Computed values

With LDA, we obtain for tetragonal AgIn (space group P4/mmm) (+2% (110) biaxial strain) an atomic volume of 19.5 Å3/atom.

With HSE06, we obtain for rhombohedral MnPSe3 (space group R-3) (at 4 GPa) a computed Eg^dir of 1.935 eV and a largest local magnetic moment (spin contribution) of 4.401 Bohr magnetons. Measurements on MnPSe3 (layered rhombohedral, R-3) at ambient pressure find an ordered moment of 4.666 μB (powder, for Mn, 15 K, neutron magnetic PDF). Measurements on MnPSe3 (rhombohedral van der Waals layered, R-3) at ambient pressure find a band gap of 2.27 eV (optical absorption).